monoclinic TaV2Rh3Ni6 in C2/m, no. 12, +1.5% equibiaxial strain in (100) by DFT-HSE06 -> DOS within ~0.4 eV of E_F 0.460 states/eV per atom, strain energy 7.996 meV/atom, average in-plane stress (tensile positive) 6.879 GPa
trigonal Si9C7 in P3m1, no. 156, pressurized to 4 GPa by r2SCAN+rVV10 -> V/N 10.8 Å3/atom
orthorhombic SrFe2Ga5 in Immm, no. 71 by DFT-PBEsol -> V/N 17.2 Å3/atom
pyrite-type iridium disulfide by HSE12+SOC -> calculated energy band gap 0.00 eV [observed: IrS2 (Pnma): optical gap = 0.9 eV (300 K, direct)]
triclinic C14H14N4O4 in P-1, no. 2, pressurized to 4 GPa by DFT (LDA) (remark: doubtful) -> hole conductivity effective mass (directional harmonic mean) 6.085 m₀
tetragonal ScPt5Sb in P4/mmm, no. 123, pressurized to 4.5 GPa by DFT-r2SCAN -> V/N 16.9 Å3/atom
monoclinic MoSeTe in Pm, no. 6, -1.5% equibiaxial strain in (001), other strain components zero by r2SCAN+D3(BJ) -> average nearest-neighbor distance 2.614 angstrom, shortest Mo–neighbor distance in the first coordination shell 2.513 angstrom, longest center-to-vertex distance in the Mo coordination polyhedron 2.841 angstrom
ScGeBiTe4, ultrathin sheet by HSEsol -> calculated minimum direct energy gap 1.244 eV, hole conductivity effective mass (directional harmonic mean) 0.388 m₀
Ga4TeSe3 in P63mc by rev-vdW-DF2 -> lattice parameter a 3.875 angstrom, unit cell dimension c 32.40 angstrom, ρ 5.071 g/cc, average nearest-neighbor distance 2.494 angstrom, shortest Te–neighbor distance in the first coordination shell 2.629 angstrom, longest center-to-vertex distance in the Te coordination polyhedron 2.629 angstrom
rhombohedral ReF6 (rhenium hexafluoride) in R-3, no. 148 by r2SCAN+D3(BJ) -> ρ 5.143 g/cc, average nearest-neighbor distance 1.837 angstrom, lattice parameter a 4.938 angstrom, unit cell dimension c 13.77 angstrom, average distance from the Re site to its 6 nearest neighbors 1.837 angstrom [observed: ReF6 (cubic, Im-3m): density = 4.06 g/cm³ (solid, not liquid)]
cubic TiAg3 in Fm-3m, no. 225 by DFT-HSE06 -> calculated energy band gap 0.00 eV
cubic HfPt2Al in Fm-3m, no. 225 by DFT-PBEsol -> calculated energy band gap 0.00 eV
MgCdS2 in Amm2 by DFT-r2SCAN -> V/N 25.2 Å3/atom
monoclinic Sr2CdO2I2 in C2/m, no. 12 by r2SCAN-L -> m_e* 0.37 m₀
monoclinic C6H3Cl3 in C2/c, no. 15, pressurized to 3 GPa by rVV10 -> V/N 12.2 Å3/atom
hexagonal CsTmS2 in P6_3/mmc, no. 194 by DFT-r2SCAN -> formation energy -2.04 eV/atom
hexagonal Mo2AlN in P6_3/mmc, no. 194, +2% equibiaxial strain in (11-20), other strain components zero by DFT-r2SCAN -> average nearest-neighbor distance 2.336 angstrom, shortest N–neighbor distance in the first coordination shell 2.170 angstrom, longest center-to-vertex distance in the N coordination polyhedron 2.190 angstrom
TiCo4Al5 in P4/mmm by OFR2 -> formation energy -0.57 eV/atom
monoclinic Pd6Pt in C2/m, no. 12 by DFT-HSE06 -> calculated energy band gap 0.00 eV
trigonal Ca3ZnTaNbO9 in P3m1, no. 156 by DFT-PBEsol -> calculated energy band gap 3.07 eV
orthorhombic RbAg3I6 in Cmmm, no. 65, pressurized to 1.5 GPa by DFT-r2SCAN -> lattice parameter a 10.40 angstrom, b 15.54 angstrom, unit cell dimension c 4.386 angstrom, ρ 5.484 g/cc, average nearest-neighbor distance 2.856 angstrom, shortest Ag–neighbor distance in the first coordination shell 2.752 angstrom
rhombohedral MoNi4 in R-3m, no. 166 by DFT-PBEsol -> DOS within ~0.2 eV of E_F 1.604 states/eV per atom, electron spin polarization in an energy window around E_F -53.71 %, Voigt–Reuss–Hill shear modulus 73.94 GPa, Young's modulus (Voigt–Reuss–Hill average) 200.0 GPa, elastic tensor component C11 337.2 GPa, elastic tensor component C12 209.7 GPa [observed: Ni0.8Mo0.2 (alloy, Fm-3m): Young's modulus = 189 GPa (film, electrodeposited, 29 wt% Mo, about 6 nm grains, nanoindentation)]
triclinic Cr3Se4 in P-1, no. 2, +3% equibiaxial strain in (001) by PBEsol+DMFT -> maximum PM-phase persistent d-shell moment 3.397 μ_B, maximum short-time (τ = 0) d-shell moment 3.622 μ_B
triclinic C3H5N9 in P-1, no. 2, pressurized to 4.5 GPa by r2SCAN+D3(BJ) -> longest center-to-vertex distance in the H coordination polyhedron 1.088 angstrom, relative volume change -15.93 %
tetragonal Mo2Co in I4/mcm, no. 140 by DFT-HSE06 -> DOS within ~0.2 eV of E_F 0.754 states/eV per atom
triclinic C52H32N6 in P-1, no. 2, pressurized to 0.5 GPa by HSE06+D3 -> V/N 9.9 Å3/atom [observed: C52H32N6 (P-1) at ambient pressure: volume = 10.63 Å³/atom (295 K, diffraction)]
n-butane (C4H10), pressurized to 2 GPa by mTASK -> m_e* 1.36 m₀
hexagonal LiCaBi in P6_3/mmc, no. 194 by DFT-PBEsol -> V/N 25.2 Å3/atom
cubic Ti3InN in Pm-3m, no. 221, uniaxially strained by -2.4% along [001], zero transverse strain by MS-PBEl -> calculated energy band gap 0.00 eV
Cd2Mn2SSe3 in P1, +2.4% uniaxial strain along [001] by DFT-HSE06 -> calculated energy band gap 2.30 eV
tetragonal PaAsTe in P4/nmm, no. 129 by DFT-PBEsol -> ρ 9.859 g/cc, average nearest-neighbor distance 2.986 angstrom, lattice parameter a 4.165 angstrom, unit cell dimension c 8.418 angstrom, average distance from the Pa site to its 9 nearest neighbors 3.051 angstrom
Cr6GaGe in Pm-3, -1.2% biaxial strain in the (001) plane by DFT-PBEsol -> DOS within ~0.2 eV of E_F 0.740 states/eV per atom, strain energy 6.229 meV/atom, average in-plane stress (tensile positive) -6.595 GPa